[B3LYP] zircon-type holmium phosphate: formation enthalpy = -3.27 eV atom⁻¹ [expt.: formation enthalpy = -1972 kJ/mol (powder, 298.15 K, oxide-melt solution calorimetry)]
[PBE+D3] tetragonal uranium disilicide: formation enthalpy = -0.37 eV atom⁻¹ [expt.: formation enthalpy = -0.4425 eV/atom (tellurium reaction calorimetry)]
[BEEF-vdW] BaSn2S5 in Pccn: formation enthalpy = -0.89 eV atom⁻¹
[BEEF-vdW] SiB6 in Pm-3m: formation enthalpy = 0.46 eV atom⁻¹ [expt.: SiB6 (phase not stated): formation enthalpy = -117 kJ/mol, or -0.173 eV/atom]
[SCAN] Hf2InC MAX phase in P63/mmc: formation enthalpy = -0.78 eV atom⁻¹
[B3LYP] TiBe12 in I4/mmm: formation enthalpy = -0.15 eV atom⁻¹
[r2SCAN+rVV10] RbY(TeO3)2 in Pnma: formation enthalpy = -2.08 eV atom⁻¹
[BEEF-vdW] ScCo2 in Fd-3m: formation enthalpy = -0.34 eV atom⁻¹ [expt.: formation enthalpy = -97.49 kJ/mol (powder, direct synthesis calorimetry)]